GGA-PBEsol predicts that ScIr2AuB2 [Cmmm, No. 65] has an atomic volume of 13 Å³ per atom.

r2SCAN meta-GGA predicts that ZrZnSn2 [P4/mmm, No. 123] has an atomic volume of 21 Å³ per atom.

r2SCAN meta-GGA gives InAl4GaN6 [Cm] an atomic volume of 11 Å³ per atom.

GGA-PBEsol predicts that LaY4LiS8 [I-4, No. 82] has an atomic volume of 20 Å³ per atom.

GGA-PBEsol predicts that CdGeN2 [I-42d, No. 122] has an atomic volume of 13 Å³ per atom.

PET-OMat-S (machine-learned potential) gives B5N2PAs2 [Cm] an atomic volume of 10 Å³ per atom.

GGA-PBEsol gives CsRbGeCl4 [I4mm, No. 107] an atomic volume of 32 Å³ per atom.

GGA-PBEsol predicts that Ca10CuAg [I4/mmm, No. 139] (+1.2% biaxial strain in the (110) plane) has an atomic volume of 35 Å³ per atom.

PET-OMAD-S (machine-learned potential) gives CdIn4P4S [R3m, No. 160] an atomic volume of 25 Å³ per atom.

In the lab, Cu2ZnGeSe4 (I-42m) shows a volume of 21.73 Å³/atom (diffraction). HSE06 hybrid DFT gives stannite Cu2ZnGeSe4 an atomic volume of 22 Å³ per atom.

GGA-PBEsol predicts that Ca2In2I5Cl [Amm2, No. 38] has an atomic volume of 36 Å³ per atom.

PET-OMat-S (machine-learned potential) predicts that VTiB2 [Amm2, No. 38] (at 10 GPa) has an atomic volume of 9 Å³ per atom.

r2SCAN meta-GGA predicts that TaAs [I4_1md, No. 109] has an atomic volume of 17 Å³ per atom.

MACE-MPA-0 (machine-learned potential) predicts that double perovskite LiLa2NbO6 (-0.5% biaxial strain in the (001) plane) has an atomic volume of 13 Å³ per atom.

HSEsol predicts that Al2NP [R3m, No. 160] has an atomic volume of 15 Å³ per atom.

r2SCAN meta-GGA gives Co2PtPdSi2 [P4mm, No. 99] an atomic volume of 13 Å³ per atom.

GGA-PBEsol predicts that Ba2Ca2Au4As3P [Cm] has an atomic volume of 24 Å³ per atom.

GGA-PBEsol gives GaAuBi2 [R3m, No. 160] an atomic volume of 32 Å³ per atom.

In the lab, unstrained SiS2 (I-42d) shows a volume of 21.34 Å³/atom (diffraction). GGA-PBEsol predicts that HP3-SiS2 (+2.25% uniaxial strain along [110]) has an atomic volume of 22 Å³ per atom.

GGA-PBEsol gives HfTi2Fe [Immm, No. 71] an atomic volume of 16 Å³ per atom.

HSE06 hybrid DFT gives SrCaCd2Sn2 [P3m1] an atomic volume of 28 Å³ per atom.

r2SCAN meta-GGA predicts that Ba2LiAuAs2 [P-6m2] has an atomic volume of 27 Å³ per atom.

GGA-PBEsol predicts that FePt2Ni [P4/mmm] (+1% biaxial strain in the (001) plane) has an atomic volume of 13 Å³ per atom.

HSE06 hybrid DFT gives Mg6AlSn [Amm2] an atomic volume of 22 Å³ per atom.

MS0 gives BaCaOsO6 [P3, No. 143] an atomic volume of 13 Å³ per atom.

HISS gives ordered W0.5Mo0.5Ge2 [P4/mmm, No. 123] an atomic volume of 15 Å³ per atom.

vdW-DF2 gives TiMoCu [P4/nmm, No. 129] an atomic volume of 16 Å³ per atom.

AM05 gives NaCdBi [F-43m] an atomic volume of 30 Å³ per atom.

OFR2 gives YScV2O8 [I-4] an atomic volume of 11 Å³ per atom.

PET-MAD-S 1.6 (machine-learned potential) gives In2AlAs2Sb [I-4m2] an atomic volume of 28 Å³ per atom.

PET-OMAD-S (machine-learned potential) gives ordered Cd0.5Hg0.5S [Pmc2_1, No. 26] an atomic volume of 25 Å³ per atom.

HSE06 hybrid DFT predicts that Ti2ZrRh [P4/mmm, No. 123] has an atomic volume of 17 Å³ per atom.